First-principles data

Formula & Symmetry & Theory & Remark & Formation energy from the elements [eV per atom] & measured \\
\hline
1T-TiS$_2$ & - & PET-MAD-S 1.6 (machine-learned potential) & doubtful: it includes the strain energy of another functional's geometry & -1.54 & formation enthalpy = -407 kJ/mol (powder, thermochemical tables of Kubaschewski et al.) \\
As1 La4 P1 Sb2 & Cmmm & r2SCAN & - & -1.62 & - \\